DFT results

formula, space group, theory, result, lab value
Be, P6₃/mmc, "PBEsol, at 300 K with vibrations, on the crystal relaxed again in that", mean atomic volume 8 Å3/atom, volume 8.11 Å³/atom (diffraction)
CuH, P6₃mc, DFT-PBE, enthalpy of formation 0.1 eV per atom, formation enthalpy 5.1 kcal/mol (298 K)
Ga₄SnS₇, Pc, r2SCANh, enthalpy of formation -0.8 eV per atom, -
γ-Si₃N₄, Fd3̄m, B3LYP, unit cell dimension a 7.758 Å, "a = 7.738 Å (γ, spinel)"